According to PBEsol, Cd2Zn3Se3TeS (Cm) has an average electron effective mass of 0.08 m_0.
According to PET-MAD-S 1.6 (machine-learned potential), In2B3As2Sb3 (Imm2) has an E_form of 0.23 eV/atom.
According to PBEsol, the Ti-Rh-Co compound TiRhCo2 (P4/mmm) has an atomic volume of 11.9 A^3/atom.
At the PBEsol level, the vanadium gold tin carbide V4AuSnC2 (P-6m2) shows an electronic density of states near the Fermi level (within about 0.2 eV) of 0.634 states/eV per atom, a polycrystalline shear modulus in the Voigt-Reuss-Hill approximation of 91.00 GPa, a Hill Young's modulus EH of 235.6 GPa, a second-order elastic constant C11 of 311.4 GPa, a second-order elastic constant C12 of 126.4 GPa and a second-order elastic constant C13 of 131.5 GPa.
According to r²SCAN, delafossite AgAlO2 (R-3m) has a polycrystalline shear modulus in the Voigt-Reuss-Hill approximation of 63.49 GPa, a Hill Young's modulus EH of 170.0 GPa, a second-order elastic constant C11 of 322.3 GPa, a second-order elastic constant C12 of 91.00 GPa and a second-order elastic constant C13 of 67.26 GPa.
At the WC level, the vanadium copper sulfide V2CuS4 (Imm2) (P = 20 GPa) shows an electronic density of states near the Fermi level (within about 0.2 eV) of 0.603 states/eV per atom.
According to PET-MAD-S 1.6 (machine-learned potential), the cadmium mercury sulfide Cd7HgS8 (P3m1) has a min. optical phonon freq. at Γ (imag. as negative) of 16.58 1/cm, an orientation-averaged phonon thermal conductivity at 300 K of 3.517 W m-1 K-1, a κL (⊥ c, 300 K) of 4.234 W m-1 K-1, a c-axis lattice thermal conductivity at 300 K of 2.081 W m-1 K-1 and an average lattice thermal conductivity of the isotopically pure crystal at 300 K of 3.615 W m-1 K-1.
At the HSE06 level, In2Al2AsSb3 (R3m) shows an E_form of -0.27 eV/atom.
At the PBEsol level, the potassium gallium telluride KGaTe2 (I4/mcm) shows a theoretical band gap of 0.55 eV.
At the LDA level, the Sr-Ag-Al compound SrAg2Al3 (P6/mmm) shows an E_form of -0.34 eV/atom.
At the HSE06 level, InAsS (P21/m) (+0.8% uniaxial strain along [100]) shows a theoretical band gap of 0.00 eV.
At the r²SCAN level, the calcium hafnium niobium nitride Ca2HfNbN4 (P2/m) shows a density of 6.766 g/cc, an avg. NN distance rNN of 2.253 Å, a lattice parameter a of 5.588 Å, a unit cell dimension b of 3.223 Å, a c of 5.856 Å and a cell angle beta (conventional cell) of 108.4 degrees.
According to HSE06, the magnesium cadmium mercury selenide MgCd3HgSe5 (R3m) has a theoretical band gap of 1.10 eV.
According to PBEsol, the Hg-Al compound HgAl2 (Fm-3m) has an atomic volume of 20.3 A^3/atom.
At the PBEsol level, the barium lanthanum sulfide BaLa2S4 (Fd-3m) shows a static dielectric constant of 13.3.
According to r²SCAN+rVV10, 1T-hafnium disulfide (+1.5% (0001) biaxial strain) has a theoretical band gap of 1.42 eV. As measured, unstrained HfS2 (1T layered, P-3m1) has a band gap of 2.0 eV.
At the PBEsol level, BaAuSn (P63/mmc) (+1.5% biaxial strain in the (11-20) plane) shows an atomic volume of 31.2 A^3/atom.
According to PBEsol, the Hf-In-Al compound Hf2InAl (I-4m2) has an orientation-averaged ρλ product of 29.73 10⁻¹⁶ Ω m², a product of resistivity and electron mean free path in the ab plane of 38.70 10⁻¹⁶ Ω m², a c-axis resistivity scaling figure of merit (ρ0λ) of 20.32 10⁻¹⁶ Ω m² and a VRH Poisson's ratio of 0.311.
According to r²SCAN, Al5P4As (I-4) has a min. optical phonon freq. at Γ (imag. as negative) of 149.0 1/cm, an orientation-averaged phonon thermal conductivity at 300 K of 49.14 W m-1 K-1, a κL (⊥ c, 300 K) of 49.12 W m-1 K-1, a c-axis lattice thermal conductivity at 300 K of 49.17 W m-1 K-1 and an average lattice thermal conductivity of the isotopically pure crystal at 300 K of 49.14 W m-1 K-1.
According to r²SCAN, the potassium calcium phosphide KCaP (P4/nmm) has an average electron effective mass of 0.46 m_0.
At the LDA level, the Ni-Pt-Au compound NiPt2Au9 (C2/m) (remark: doubtful: it includes the strain energy of another functional's geometry) shows an enthalpy of mixing ΔH_mix from the R-3m end members PtAu3 and NiAu3 of 3.688 meV per atom.
At the rSCAN level, BaWF6 (Fm-3m) (remark: doubtful: the average over energy may be far from the value at the Fermi level itself, and can even change the other way) shows an electronic density of states near the Fermi level (within about 0.2 eV) of 1.972 states/eV per atom.
At the r²SCAN level, the niobium vanadium aluminum nitride Nb2VAlN2 (Imm2) shows an atomic volume of 12.5 A^3/atom.
At the PBEsol level, LiZnSO4F (C2/c) shows an E_form of -1.85 eV/atom.
At the LDA level, the Cr-Sn compound CrSn2 (I4/mmm) shows an elastic-constant Debye temperature TD of 344.5 K.
According to r²SCAN, YLuInF7 (Amm2) has a min. optical phonon freq. at Γ (imag. as negative) of -68.83 1/cm, a mean clamped-ion dielectric constant of 2.554 and a static refractive index n(0) averaged over directions of 1.598.
At the r²SCAN level, the Zr-Ni-Ga compound Zr2NiGa3 (R-3m) shows a lattice parameter a of 5.220 Å, a c of 12.28 Å, a density of 7.741 g/cc, an avg. NN distance rNN of 2.678 Å and a mean bond length at the Zr site for 16-fold coordination of 3.054 Å.
At the PBEsol level, the yttrium indium gallium selenide Y4In3GaSe2 (Pm) (+2.4% strain along the [010] axis, no transverse cell relaxation) shows a min. optical phonon freq. at Γ (imag. as negative) of 51.92 1/cm.
At the HSE06 level, the Sc-Zr-Ni compound ScZrNi2 (Amm2) shows an electronic density of states near the Fermi level (within about 0.2 eV) of 0.516 states/eV per atom and an average Fermi velocity of 4.101 10⁵ m/s.
At the LDA level, MgCdZn2TeSe3 (Cm) (+2.25% [010]/[001] shear strain) shows a theoretical Eg^dir of 1.019 eV.
According to r²SCAN, the strontium lanthanum silver selenide SrLaAgSe3 (Cmcm) has an atomic volume of 27.8 A^3/atom.
At the MACE-MPA-0+D3(BJ) (machine-learned potential) level, the lithium thorium bromide Li2ThBr6 (P-31m) shows a min. optical phonon freq. at Γ (imag. as negative) of 50.19 1/cm.